orthorhombic YSc$_{2}$InN$_{4}$ [Pmm2]
functional: DFT (r2SCAN)
calculated E$_{g}$^dir: 1.173 eV

Mg3ZnO4 [P3m1]
functional: PBE0
calculated E$_{g}$^dir: 4.546 eV

chalcopyrite zinc silicon phosphide [I$\bar{4}$2d], +1% biaxial strain in the (001) plane
functional: SOGGA11
calculated E$_{g}$^dir: 0.697 eV
experimental value: unstrained ZnSiP2 (chalcopyrite, I-42d): smallest direct gap = 2.98 eV (A transition, pseudodirect material)

monoclinic Mg$_{2}$Si$_{2}$PSbAs$_{2}$ [C2]
functional: DD-RSH-CAM
calculated E$_{g}$^dir: 1.611 eV

orthorhombic Ag$_{2}$POF$_{5}$ [Imm2], on the lattice of Ag2AsOF5
functional: r2SCAN+D3(BJ)
calculated E$_{g}$^dir: 2.383 eV

rhombohedral CdZn$_{4}$Se$_{4}$Te [R3m], at 1.5 GPa
functional: LAK
calculated E$_{g}$^dir: 0.577 eV

triclinic AgCdVSO$_{3}$ [P1], on the lattice of AgZnVSO3
functional: hybrid DFT (HSE06)
calculated E$_{g}$^dir: 2.897 eV

2H-molybdenum ditelluride, +1% uniaxial strain along [11-20], other dimensions held
functional: M08-HX
calculated E$_{g}$^dir: 3.297 eV
experimental value: MoTe2 (P63/mmc): smallest direct gap = 1.06 eV (roughly, as the A exciton's energy, at an unstated temperature, by spectroscopic ellipsometry, on exfoliated multilayer flakes)

rhombohedral MgCN$_{2}$ (magnesium cyanamide) [R$\bar{3}$m], +3% uniaxial strain along [0001]
functional: DD-r2SCANH
calculated E$_{g}$^dir: 7.357 eV

Ga4AlPSb4 [R3m]
functional: HISS
remark: doubtful
calculated E$_{g}$^dir: 0.237 eV

orthorhombic Ga$_{3}$Al$_{2}$AsSb$_{4}$ [Imm2], -0.75% uniaxial strain along [010]
functional: hybrid DFT (HSE06)
calculated E$_{g}$^dir: 0.984 eV
E$_{strain}$: 0.458 meV atom⁻¹
uniaxial stress (+ tensile, − compressive): -0.707 GPa

monoclinic La$_{2}$Se$_{3}$ (lanthanum(III) selenide) [C2/m]
functional: ωB97X
calculated E$_{g}$^dir: 6.986 eV
experimental value: La2Se3 (I-43d): band gap = 2.3 eV